Calculated properties

PBEsol run on ordered ZnSe0.375Te0.625 (P3m1), point defect P(Te) (site 5 of 5), site fraction 1/15 (remark: doubtful) finished: calculated largest energy gap near the Fermi level = 0.360 eV
HSE06 run on BiGaO3 (P21/c) finished: calculated Eg^dir = 4.337 eV
HSE06 run on Al2B4N3P3 (C222), neutral point defect V(P) (next to 4 B), 48-atom cell, μi = μi(pure element) (remark: doubtful: it includes the strain energy of another functional's geometry) finished: defect formation enthalpy ΔHf = 2.89 eV
r2SCAN run on In2Al2N3P (Pm), point defect As(N) (site 1 of 3), site fraction 1/12 finished: unit cell dimension a = 5.844 Å, b = 3.506 Å, c lattice constant = 6.115 Å, ⟨d⟩ from the doped site to its 4 NNs = 2.482 Å, ΔV/V (per-atom volumes) = 4.186 %
PBEsol run on Ag3In (I4/mmm), (100) face, t_film = 8.3 Å finished: WF = 4.38 eV
HSE06 run on VSn2 (I4/mcm), (100) face, t_film = 10.0 Å (remark: doubtful: it includes the strain energy of another functional's geometry) finished: surface energy per unit area = 1.65 J/m^2
r2SCAN run on Mo3Al8 (C2/m), point defect Au(Mo) (11-fold site), site fraction 1/9 finished: mean density of states in a window of roughly ±0.4 eV centred on EF = 0.252 states/eV per atom
BEEF-vdW run on In2Sn7 (P-31m), (10-10) face, t_film = 19.7 Å finished: WF = 4.14 eV
PBEsol+U run on YTiSi2O7 (C2), neutral point defect V(O) (site 4 of 4), calculated in a cell of 33 atoms finished: calculated largest energy gap near the Fermi level = 2.078 eV, calculated E_LUMO − E_HOMO = 2.078 eV
optPBE-vdW run on BaMnO3 (R3m), neutral point defect V(Mn) (site 3 of 3), calculated in a cell of 30 atoms finished: total spin magnetic moment of the cell = 5 μ_B, max. atomic spin moment ms = 2.487 μ_B
HSE06 run on Pb3SnS2Se2 (P4/mmm), (110) face, t_film = 6.0 Å finished: calculated bandgap = 1.99 eV
PBEsol run on CaScCuSe3 (P21/m) (remark: doubtful: the gap is so narrow that the bands may be inverted) finished: average electron effective mass = 0.46 mₑ
SCAN+rVV10 run on WIr2Al (P4/mmm), (110) face, t_film = 8.0 Å (remark: doubtful: it includes the strain energy of another functional's geometry) finished: surface energy per unit area = 3.58 J/m^2
HSE06+D3(BJ) run on NbVS5 (P21/m), point defect Ta(V), site fraction 1/4 (remark: doubtful: the cells may be in different spin or electronic states, so their differences needn't come from the stated change) finished: substitution energy = -2.33 eV
PBEsol run on Ni7Cu2 (P-31m) finished: unit cell dimension a = 4.263 Å, c lattice constant = 6.039 Å, density = 9.400 g/cm^3, ⟨dNN⟩ = 2.444 Å, shortest interatomic distance = 2.436 Å
SOGGA11 run on Pt3Al (I4/mcm), point defect W(Al), site fraction 1/8 finished: mean density of states in a window of roughly ±0.4 eV centred on EF = 0.481 states/eV per atom
HSE06 run on La2ZnCrO6 (R-3) (remark: doubtful) finished: calculated largest energy gap near the Fermi level = 2.496 eV
PBEsol run on TiTa4Mn5 (P4/mmm), (110) surface, 8.5 Å film finished: ⟨dNN⟩ = 2.543 Å, slab thickness between the outermost nuclei = 6.481 Å, shortest interatomic distance = 2.489 Å
EAM (force field) run on Co7Pd2Ni (P3m1) finished: GH = 57.34 GPa, Young's modulus E in the Hill approximation = 155.1 GPa, elastic constant C11 = 256.8 GPa, elastic constant C12 = 154.4 GPa, elastic constant C13 = 117.6 GPa, elastic constant C33 = 284.5 GPa
PBEsol run on NiAlPb (F-43m) finished: mean density of states in a window of roughly ±0.4 eV centred on EF = 0.370 states/eV per atom
PBEsol run on Ba2CaMgPt4Ga4 (C2/m) finished: average bond length from Ca to its 12 closest atoms = 2.957 Å, average bond length from Mg to its 12 closest atoms = 2.897 Å
r2SCAN+rVV10 run on ordered Ge0.7Si0.3 (I-4m2), point defect Ga(Ge) (site 3 of 4), site fraction 1/21 finished: calculated largest energy gap near the Fermi level = 0.450 eV, calculated E_LUMO − E_HOMO = 0.000 eV
r2SCAN run on alpha-FeSi2, point defect Na(Fe), 25% Na substitution finished: unit cell dimension a = 2.860 Å, c lattice constant = 5.078 Å, ⟨d⟩ from the doped site to its 8 NNs = 2.566 Å, ΔV/V (per-atom volumes) = 13.21 %
HSE06 run on Na4AgCl5 (R-3m), (11-20) face, t_film = 5.9 Å finished: CBM depth below vacuum = 1.97 eV
rVV10 run on ZrW2O8 (P-3m1) finished: cell volume per atom = 16.1 Å3/atom; vs observed: ZrW2O8 (P213): volume = 17.44 Å³/atom (diffraction)
PBEsol run on NbNi2Sn, (110) film, about 11 Å thick, with Ge for the outermost Sn finished: ⟨dNN⟩ = 2.529 Å, thickness d from the bottommost to the topmost atom = 8.781 Å, nearest-neighbour separation between a substitutional atom and the host film = 2.493 Å
HSE03 run on Pt3Sb2 (Ibam), (110) surface, 11.1 Å film (remark: doubtful: it includes the strain energy of another functional's geometry) finished: surface energy per unit area = 1.40 J/m^2
r2SCAN run on ZrMoN (P4/nmm), (110) face, t_film = 9.0 Å finished: WF = 3.64 eV
HSE06 run on CsGaSe2 (C2/c), (001) surface, 11.3 Å film finished: calculated bandgap = 3.30 eV
HISS run on 2H-TaS2, point defect Pb(Ta), site fraction 1/8 (remark: doubtful: the cells may differ in a second way, such as a distortion that only some of them made, so their differences needn't come from the stated change) finished: mean density of states in a window of roughly ±0.4 eV centred on EF = 0.332 states/eV per atom
HSE12s run on ScPt3Al2 (P63/mmc), (10-10) face, t_film = 7.4 Å finished: WF = 4.52 eV
HSE06 run on Y2Ni4GeSb3 (C222), point defect Mn(Ni) (site 2 of 3), site fraction 1/12 finished: mean density of states in a window of roughly ±0.4 eV centred on EF = 0.331 states/eV per atom, DOS spin polarization near EF = -0.82 %, total spin magnetic moment of the cell = 4.617 μ_B, max. atomic spin moment ms = 4.217 μ_B